Calculated properties

GW (G0W0@r2SCAN) gives half-Heusler LiMgP (start: r²SCAN) a calculated band gap of 2.7 eV. Experimentally, it has a band gap of 2.3 eV (cubic MgAgAs type (C1b, half-Heusler), powder, 300 K, UV-Vis diffuse reflectance).
r2SCAN gives BaCu2As4 [I4/mmm] a calculated band gap of 0.0 eV.